vdW-DF2 gives scheelite-type PbWO4 (space group I41/a) a bulk modulus of 66 GPa. Experiment gives it a bulk modulus of 64 GPa (scheelite type, high-pressure unit-cell compression). HSE06 predicts that tetragonal Na3SbS4 (remark: the highest of several in any direction) has a LO phonon at Γ of 412 cm⁻¹. BLYP gives C15 LaRu2 (space group Fd-3m, No. 227) a lattice constant a of 7.857 Å. When it is measured, a = 7.702 Å (cubic Laves phase, MgCu2 type). OFR2 gives AgTe (space group Pnma) a volume of 25.6 Å³/atom. Measurements on it find a volume of 25.74 Å³/atom (diffraction). r2SCAN+rVV10 predicts that rock salt NaCl (space group Fm-3m, No. 225) (remark: without LO-TO splitting) has a highest zone-center phonon of 184 cm-1. When NaCl (Fm-3m) is measured, the highest zone-centre phonon is 164 cm⁻¹ (film, far-infrared transmission). HSEsol gives BaLa2ZnO5 (space group I4/mcm, No. 140) a volume of 14.8 Å³/atom. Experiment gives BaLa2ZnO5 (I4/mcm) a volume of 15.37 Å³/atom (diffraction). r2SCAN+U predicts that double perovskite Ba2CoWO6 (remark: in its own antiferromagnetic order) has a magnetic moment of 0.00 μB/atom. Measurements on it find a saturation moment per atom of 0.21 μB (in a saturating field, 1.6 K, pulsed-field magnetization). PBE+D3 predicts that pyrite-type OsSe2 has a volume of 17.6 Å³/atom. In the lab, OsSe2 (Pa-3) shows a volume of 17.52 Å³/atom (diffraction). HSE06 predicts that zircon-type HoVO4 has an elastic constant C33 of 334 GPa, an elastic constant C44 of 51.2 GPa and an elastic constant C66 of 20.4 GPa. As measured, it has a C33 of 310.5 GPa, a C44 of 48.5 GPa and a C66 of 16.07 GPa. vdW-DF3-opt2 gives LiYF4 (space group I4_1/a, No. 88) (remark: without LO-TO splitting) a highest zone-center phonon of 473 cm-1. Experimentally, it has a highest zone-centre phonon of 447 cm⁻¹ (Raman). LDA gives antifluorite Li2S a volume of 14.4 Å³/atom. When it is measured, the volume is 15.62 Å³/atom (diffraction). CAM-B3LYP gives CaTa4O11 (space group P6_322, No. 182) (structure from r2SCAN relaxation) a theoretical band gap of 8.26 eV. Experimentally, it has a band gap of 4.4 eV (powder). HSE06+D3 gives wulfenite (PbMoO4) (remark: D3 may have made this false) a theoretical least direct gap of 3.93 eV. rev-vdW-DF2 gives B4C (space group Cm, No. 8) an isotropic shear modulus of 198 GPa, an isotropic Young's modulus of 466 GPa and an isotropic Poisson's ratio of 0.176. As measured, B4C (B4C type, R-3m) has a Poisson's ratio of 0.207. As measured, B4C (R-3m) has a shear modulus of 185 GPa (ceramic, density 2.50 g/cm3, ultrasonic velocity) and a Young's modulus of 440 GPa. r2SCAN predicts that pyrite-type NiS2 has a formation energy of -0.43 eV/atom. In experiments on it, the formation enthalpy is -131.38 kJ/mol (cubic, 298.15 K). PBE0 gives BaTm2ZnO5 (space group Pnma) (remark: 4f levels left out) a theoretical band gap of 5.48 eV. optB86b-vdW gives L12 Mn3Ir a magnetic moment of 0.34 μB/atom. HSE06, corrected for spin-orbit coupling predicts that PbCu2O2 (space group C2/c, No. 15) has a formation energy of -0.67 eV/atom. RPBE gives CoTa2O6 (space group P42/mnm) (remark: of the electrons alone, at long wavelengths) a refractive index of 2.53 and a birefringence of 0.0889. revPBE gives Na2Ga2GeS6 (space group Fdd2) a lattice constant a of 12.720 Å, a lattice constant b of 23.350 Å and a lattice constant c of 7.661 Å. In the lab, it shows a = 12.405, b = 22.73, c = 7.274 Å (293 K, diffraction, on the paper's own axes). revPBE+D3 predicts that PrLuSe3 (space group Cmcm, No. 63) has a formation energy of -1.91 eV/atom. revPBE predicts that Hg2SO4 (space group P2/c, No. 13) has a volume of 21.2 Å³/atom. When it is measured, the volume is 16.59 Å³/atom (295 K, diffraction). r2SCAN predicts that CsCl-type ZrIr has a spin moment of Ir of 0.00 μB. PBEsol gives Ba(N3)2 (space group P2_1/m, No. 11) an electronic permittivity of 3.17.